First-principles data

| Formula | Space group | System | Functional | Theoretical VBM–CBM gap [eV] | expt. |
|---|---|---|---|---|---|
| PdPt2Si4 | R-3m | -0.8% biaxial strain in the (0001) plane | v2-sregTM | 0.00 | - |
| Hg2GeTe4 | I-4 | -3% biaxial strain parallel to (100) | HSE06 | 0.71 | unstrained Hg2GeTe4 (I-4): band gap = 0.4 eV (polycrystal, Goldsmid-Sharp estimate from the measured Seebeck maximum) |